ScZr2Al [P4/mmm] by PBEsol -> density of states within about 0.2 eV of the Fermi energy 1.188 states/eV per atom, avg. Fermi velocity vF 2.398 10⁵ m/s, VRH shear modulus G 39.39 GPa, VRH Young's modulus 102.9 GPa, C11 132.8 GPa, C12 64.06 GPa
Co2WAl [P4/mmm] by LDA -> density of states within about 0.2 eV of the Fermi energy 0.458 states/eV per atom, avg. Fermi velocity vF 3.913 10⁵ m/s, VRH shear modulus G 149.7 GPa, VRH Young's modulus 377.8 GPa, C11 485.8 GPa, C12 135.6 GPa
In3AlTe6 [R3] by MS-PBEl -> density of states within about 0.2 eV of the Fermi energy 0.118 states/eV per atom
dicobalt boride (Co2B) [I4/mcm], (001) biaxial strain, ε = +1.6% by PBEsol -> density of states within about 0.2 eV of the Fermi energy 1.189 states/eV per atom, electron spin polarization in an energy window around EF -51.98 %, maximum atom-resolved spin moment 0.959 μ_B, strain energy per atom 6.608 meV atom⁻¹, mean in-plane normal stress in the tension-positive convention 7.222 GPa; vs measured: unstrained Co2B (tetragonal CuAl2-type, I4/mcm): ordered moment 0.8 μB (for Co)
CdSnTe2 [R-3m] by r2SCAN -> density of states within about 0.2 eV of the Fermi energy 0.209 states/eV per atom, avg. Fermi velocity vF 5.539 10⁵ m/s, direction-averaged Drude plasma frequency 2.184 eV, ab-plane unscreened plasma frequency 2.148 eV, free-carrier plasma energy in the c direction 2.253 eV, ρ × λ (directional average) 59.99 10⁻¹⁶ Ω m²
fcc copper, uniaxially strained by +1% along [110] by MS-PBEl -> density of states within about 0.2 eV of the Fermi energy 0.297 states/eV per atom, avg. Fermi velocity vF 10.97 10⁵ m/s, strain energy per atom 0.532 meV atom⁻¹, applied uniaxial stress (σ > 0 for tension) 1.012 GPa
HgBiP [P3m1] by PBEsol -> density of states within about 0.2 eV of the Fermi energy 0.318 states/eV per atom, VRH shear modulus G 17.98 GPa, VRH Young's modulus 47.09 GPa, C11 79.81 GPa, C12 21.18 GPa, C13 31.00 GPa
Ag2HOCl [P4mm] by optB88-vdW -> density of states within about 0.2 eV of the Fermi energy 0.066 states/eV per atom
YTi2N3 [I4/mmm] by rev-vdW-DF2 -> density of states within about 0.2 eV of the Fermi energy 0.423 states/eV per atom
Hf2TiSe3Te3 [P3m1], +1.5% uniaxial strain along [11-20] by v2-sregTM -> density of states within about 0.2 eV of the Fermi energy 0.242 states/eV per atom
CdAu2Sn [Pm] by HSE06 -> density of states within about 0.2 eV of the Fermi energy 0.288 states/eV per atom, avg. Fermi velocity vF 10.11 10⁵ m/s
Hf2AuC [R3m], lattice parameters set to Nb2AuC values by HSE06 -> density of states within about 0.2 eV of the Fermi energy 0.735 states/eV per atom, avg. Fermi velocity vF 3.456 10⁵ m/s
Ti2RhPtGe2 [P-6m2] by rev-vdW-DF2 -> density of states within about 0.2 eV of the Fermi energy 0.657 states/eV per atom
TiRhAu [C2/c] by r2SCAN -> density of states within about 0.2 eV of the Fermi energy 0.410 states/eV per atom
Ti6Si2As [P-62m] by PBEsol -> density of states within about 0.2 eV of the Fermi energy 0.413 states/eV per atom, VRH shear modulus G 84.18 GPa, VRH Young's modulus 213.0 GPa, C11 271.1 GPa, C12 97.99 GPa, C13 106.2 GPa
HfNbZn6 [P4/mmm] by r2SCAN -> density of states within about 0.2 eV of the Fermi energy 0.453 states/eV per atom
Al4BAs3Bi2 [R3m], lattice parameters set to Al4BAs3Sb2 values by HSE06 -> density of states within about 0.2 eV of the Fermi energy 0.053 states/eV per atom
In5N4P [R3m] by r2SCAN+SOC -> density of states within about 0.2 eV of the Fermi energy 0.064 states/eV per atom
LaCuO3 [R-3c], +1.2% uniaxial strain along [0001] by r2SCAN -> density of states within about 0.2 eV of the Fermi energy 0.258 states/eV per atom, strain energy per atom 1.092 meV atom⁻¹, applied uniaxial stress (σ > 0 for tension) 2.549 GPa
NbWS4 [Amm2] by HSE06+D3(BJ) (remark: doubtful) -> density of states within about 0.2 eV of the Fermi energy 0.317 states/eV per atom, VRH shear modulus G 54.54 GPa, VRH Young's modulus 131.5 GPa, C11 255.3 GPa, C12 67.45 GPa, C13 11.91 GPa
WPtCu [P4/nmm], (110) biaxial strain, ε = -2% by r2SCAN -> density of states within about 0.2 eV of the Fermi energy 0.421 states/eV per atom, strain energy per atom 9.787 meV atom⁻¹, mean in-plane normal stress in the tension-positive convention -5.563 GPa
Au3Al2 [I4/mmm] by LDA -> density of states within about 0.2 eV of the Fermi energy 0.261 states/eV per atom
tricopper silicide (Cu3Si) [Pm-3m] by vdW-DF-cx -> density of states within about 0.2 eV of the Fermi energy 0.289 states/eV per atom, avg. Fermi velocity vF 9.699 10⁵ m/s
SrIrGe2 [R-3m] by HSE12s -> density of states within about 0.2 eV of the Fermi energy 0.523 states/eV per atom, avg. Fermi velocity vF 4.797 10⁵ m/s
Ti3HfCN3 [P4mm] by PBEsol -> density of states within about 0.2 eV of the Fermi energy 0.352 states/eV per atom, VRH shear modulus G 190.8 GPa, VRH Young's modulus 464.4 GPa, C11 528.5 GPa, C12 200.9 GPa, C13 111.0 GPa
TiNiSi4 [P4/mmm] by LDA -> density of states within about 0.2 eV of the Fermi energy 0.369 states/eV per atom
BaIrRhB2 [I-4m2] by LDA -> density of states within about 0.2 eV of the Fermi energy 0.245 states/eV per atom
Mg3Ti4Al [P4/mmm], on the lattice of Mg3Sc4Al by HSE06 -> density of states within about 0.2 eV of the Fermi energy 0.573 states/eV per atom, electron spin polarization in an energy window around EF 5.06 %, maximum atom-resolved spin moment 1.302 μ_B
Y3Ru2Ni [P4/mmm] by LAK (remark: doubtful) -> density of states within about 0.2 eV of the Fermi energy 0.424 states/eV per atom
ZrNb2Mo3 [P4/mmm] by WC -> density of states within about 0.2 eV of the Fermi energy 1.033 states/eV per atom
Fe2GaV [Fm-3m], -2.25% biaxial strain in the (001) plane, other dimensions held by WC -> density of states within about 0.2 eV of the Fermi energy 0.141 states/eV per atom
TiZrSn2Sb2 [P4mm] by HSE06 -> density of states within about 0.2 eV of the Fermi energy 0.376 states/eV per atom